Simulation summary

We ran r²SCAN+U on CoMn2O4 [Cmcm] and found that its largest atomic moment is 3.42 μB, its magnetisation is 0.85 T, its size of the spin polarisation at Fermi level is 100 % and its lead of parallel spins over the best other order is -25 meV per magnetic atom. In experiments on CoMn2O4 (spinel), the saturation moment per atom is 0.014 μB (4 K).
We ran DFT-r2SCAN on Hf2Cr3Re [P63/mmc] and found that its largest atomic moment is 1.45 μB, its magnetisation is 0.02 T, its size of the spin polarisation at Fermi level is 8 % and its lead of parallel spins over the best other order is -10.6 meV per magnetic atom.
We ran DFT-r2SCAN on LaNi5H6 [P3m1] (remark: the magnetic order is undecided) and found that its largest atomic moment is 0.34 μB, its magnetisation is 0.10 T and its size of the spin polarisation at Fermi level is 3 %.
We ran DFT-r2SCAN on K₂MnS₆ [No. 148] and found that its largest atomic moment is 2.84 μB, its magnetisation is 0.00 T and its lead of parallel spins over the best other order is -67 meV per magnetic atom.
We ran r²SCAN+U on LaGdFe₂O₆ [No. 31] (remark: the magnetic order is undecided) and found that its largest atomic moment is 6.87 μB, its magnetisation is 0.00 T and its lead of parallel spins over the best other order is -151.5 meV per magnetic atom.
We ran DFT-r2SCAN on FeNb₂O₆ [No. 136] and found that its largest atomic moment is 3.48 μB, its magnetisation is 0.00 T and its lead of parallel spins over the best other order is -2 meV per magnetic atom. Experiment gives FeNb2O6 (Pbcn) an ordered moment of 3.87 μB (for Fe, 4.2 K).
We ran DFT-r2SCAN on LaCl [No. 166] and found that its largest atomic moment is 0.27 μB, its magnetisation is 0.16 T, its size of the spin polarisation at Fermi level is 63 % and its lead of parallel spins over the best other order is -0.1 meV per magnetic atom.
We ran r²SCAN+rVV10 on Gd(OH)3 [P63/m] and found that its largest atomic moment is 6.91 μB, its magnetisation is 0.00 T and its lead of parallel spins over the best other order is -1 meV per magnetic atom. Experimentally, it has a saturation moment per atom of 0.9986 μB (powder, in a saturating field, 2 K, SQUID magnetisation).
We ran DFT-PBEsol on VO2 [Pbcn] and found that its largest atomic moment is 0.81 μB, its magnetisation is 0.41 T, its size of the spin polarisation at Fermi level is 100 % and its lead of parallel spins over the best other order is 46 meV per magnetic atom.
We ran r²SCAN+rVV10 on Li₃Mn₂BeP₃ [No. 8] and found that its largest atomic moment is 3.71 μB, its magnetisation is 0.00 T and its lead of parallel spins over the best other order is -565 meV per magnetic atom.
We ran r²SCAN+rVV10 on LiNiO2 [C2/m] (remark: the magnetic order is undecided) and found that its largest atomic moment is 0.83 μB, its magnetisation is 0.36 T, its size of the spin polarisation at Fermi level is 100 % and its lead of parallel spins over the best other order is 1 meV per magnetic atom.
We ran r²SCAN+U on CuCoFeO4 [Imma] and found that its largest atomic moment is 3.98 μB, its magnetisation is 0.63 T, its size of the spin polarisation at Fermi level is 11 % and its lead of parallel spins over the best other order is -96 meV per magnetic atom.
We ran r²SCAN+U on V₃O₅ [No. 2] and found that its largest atomic moment is 1.53 μB and its magnetisation is 0.71 T. Experimentally, V3O5 (P2/c) has an ordered moment of 1.05 μB (for V, 1.5 K, neutron powder diffraction).
We ran r²SCAN+U on Fe₂O(PO₄) [No. 109] and found that its largest atomic moment is 3.79 μB, its magnetisation is 0.00 T and its lead of parallel spins over the best other order is -52.9 meV per magnetic atom. In experiments on Fe2O(PO4) (Pnma), the ordered moment is 4.22 μB (for Fe, the larger of two iron sites, at 12.1 K).
We ran r²SCAN+U+rVV10 on FeTiI₄ [No. 164] and found that its largest atomic moment is 3.64 μB, its magnetisation is 0.00 T and its lead of parallel spins over the best other order is -10 meV per magnetic atom.
We ran DFT-r2SCAN on Li2Ba2Ir2O9 [P-3m1] and found that its largest atomic moment is 1.08 μB and its magnetisation is 0.35 T.